| crystal | space group | case | theory | remark | result | experiment |
|---|---|---|---|---|---|---|
| ScGaAlN3 | P3m1 | +3.6% shear strain between [0001] and [11-20] | DFT-LDA | - | calculated minimum direct band gap 1.809 eV | - |
| Rh2Sn3Pb | Fmm2 | - | GGA-PBEsol | - | calculated band gap Eg 0.00 eV | - |
| tetragonal Ca1 Co1 Ge2 Ru1 | I-4m2, no. 119 | +0.8% uniaxial strain along [001] | SCAN+rVV10 | - | D(E) averaged from about 0.2 eV below to about 0.2 eV above EF 0.566 states/eV per atom | - |
| tetragonal Mn1 Ni4 Pd3 | I4/mmm, no. 139 | - | r²SCAN | - | bulk modulus B0 183 GPa | - |
| monoclinic C6 Cr1 Mo2 Nb1 W2 | Cm, no. 8 | -1.2% biaxial strain in the (001) plane | HSE | - | V/N 9.9 Å3/atom | - |
| trigonal ordered In0.75Ga0.25Se | P3m1, no. 156 | - | DFT-LDA | - | calculated minimum direct band gap 0.175 eV | - |
| CH7N7O4 | Pc | - | DFT-LDA | - | calculated band gap Eg 2.05 eV | - |
| orthorhombic As2 Bi1 Li12 P1 | Imm2, no. 44 | -3.6% uniaxial strain along [010], other dimensions held | GGA-PBEsol | doubtful | hole effective mass mh* harmonically averaged over directions 0.418 m_e | - |
| grattarolaite (Fe3PO7) | R3m | - | GGA-PBEsol | not the ground state | maximum local spin moment 4.038 μ_B | ordered moment 4.14 μB (for Fe, at 4.5 K, by neutron diffraction, on a powder) |
| cubic Nb1 Pt7 | Fm-3m, no. 225 | - | MACE-MPA-0 (machine-learned potential) | - | speed of sound (longitudinal, polycrystalline) 4.309 km s⁻¹; transverse acoustic velocity vT in polycrystalline form 1.991 km s⁻¹; elastic Debye temperature θD 265.4 K | - |
| SrCuSBr | P4/nmm | - | PET-MAD-S 1.6+D3(BJ) (machine-learned potential) | - | heat of formation -1.47 eV/atom | - |
| monoclinic Al2 As1 Ga2 Sb3 | C2, no. 5 | - | r²SCAN | - | cell parameter a 13.49 angstrom; b lattice parameter 6.040 angstrom; unit cell dimension c 6.039 angstrom; mass density 4.781 g/cm^3; mean nearest-neighbour distance 2.549 angstrom; angle between the a and c axes of the conventional cell 116.6 deg | - |
| PbFe2F6 | P-31m | - | r²SCAN | - | mass density 5.381 g/cm^3; mean nearest-neighbour distance 2.111 angstrom; cell parameter a 5.313 angstrom; unit cell dimension c 5.465 angstrom; ⟨dNN⟩ (Fe site, 6-fold coordination) 2.068 angstrom | - |
| trigonal O8 Sc1 Se2 Tl1 | P-3m1, no. 164 | - | GGA-PBEsol | - | V/N 17.1 Å3/atom | - |
| rhombohedral ordered Sn0.5Ge0.25Si0.25 | R-3m, no. 166 | -1.2% biaxial strain in the (11-20) plane | GGA-PBEsol | - | V/N 27.4 Å3/atom | - |
| tetragonal Ga2 Hf5 Ir1 | I4/mmm, no. 139 | - | HSE | - | D(E) averaged from about 0.2 eV below to about 0.2 eV above EF 0.481 states/eV per atom; G_Hill 56.24 GPa; Hill-averaged Young's modulus 147.8 GPa; C11 205.3 GPa; C12 116.4 GPa; C13 103.5 GPa | - |
| AuSbO2 | P63/mmc | - | optB88-vdW | - | D(E) averaged from about 0.2 eV below to about 0.2 eV above EF 0.069 states/eV per atom | - |
| 1T-NbSe2 | - | +1.2% uniaxial strain along [11-20] | GFN1-xTB (tight binding) | - | D(E) averaged from about 0.2 eV below to about 0.2 eV above EF 1.220 states/eV per atom; mean magnitude of the group velocity on the Fermi surface 2.015 10⁵ m/s; strain energy per atom 0.542 meV per atom; uniaxial stress (+ tensile, − compressive) 0.688 GPa | - |
| orthorhombic Li1 Mn1 N1 | Pmn21, no. 31 | on the lattice of LiFeN | r²SCAN | - | net magnetic moment μ 0.36 Bohr magnetons per atom | - |
| rhombohedral Cr3 Cu2 S8 Ta1 | R-3m, no. 166 | spins up-up-down | r²SCAN | - | calculated band gap Eg 0.00 eV | - |
| tetragonal Ga2 In1 | I4/mmm, no. 139 | +3% uniaxial strain along [100] | r²SCAN | doubtful: the k-mesh, or the interpolation on it, may be too coarse | average lateral strain -1.176 % | - |
| tetragonal Co1 Ni2 Si2 | I4/mmm, no. 139 | on the lattice of WNi2Si2 | PBEsol+SOC | - | D(E) averaged from about 0.2 eV below to about 0.2 eV above EF 0.752 states/eV per atom; maximum local spin moment 0.837 μ_B; maximum on-site orbital magnetic moment (absolute value) 0.053 μ_B | - |
| Ni6CuAgGa4 | I4/mmm | - | r²SCAN | - | cell parameter a 4.017 angstrom; unit cell dimension c 17.95 angstrom; mass density 9.202 g/cm^3; mean nearest-neighbour distance 2.462 angstrom; shortest Ag nearest-neighbour distance 2.598 angstrom; maximum distance from Ag to its first-shell neighbors 3.012 angstrom | - |
| monoclinic Au1 Cl4 K1 | C2/c, no. 15 | - | SCAN | doubtful: it includes the strain energy of another functional's geometry | heat of formation -1.14 eV/atom | Au1 Cl4 K1 (P21/c): formation enthalpy -609 kJ/mol (isoperibol solution calorimetry) |